How well do first-principles methods describe CaTiO3 (Pnma)?

Volume. Calculations give 10.68 Å³/atom with DFT (LDA) and 11.46 Å³/atom with MACE-MPA-0 (machine-learned potential). Measurements give 11.17 Å³/atom (298 K, diffraction), 11.18 Å³/atom (diffraction) and 11.18 Å³/atom (298 K, diffraction).

Direct gap. Calculations give 2.50 eV with DFT (PBE) and 2.40 eV with DFT (LDA). Measurements give 3.5 eV (smallest direct gap, orthorhombic perovskite, Gamma-Gamma, approximate).

Density. Calculations give 4.203 g/cm³ with DFT (LDA). Measurements give 4.03 g/cm³ (perovskite, 293 K), 4.1 g/cm³ (orthorhombic phase II, 298 K) and 4 g/cm³ (perovskite, approximate).

Formation energy. Calculations give -3.544 eV/atom with DFT (LDA). Measurements give -1660.6 kJ/mol, or -3.4422 eV/atom (formation enthalpy, 298 K) and -1661 kJ/mol, or -3.4423 eV/atom (formation enthalpy, perovskite, 298.15 K).

Band gap. Calculations give 2.40 eV with DFT (LDA) and 2.50 eV with DFT (PBE). Measurements give 3.5 eV (approximate value).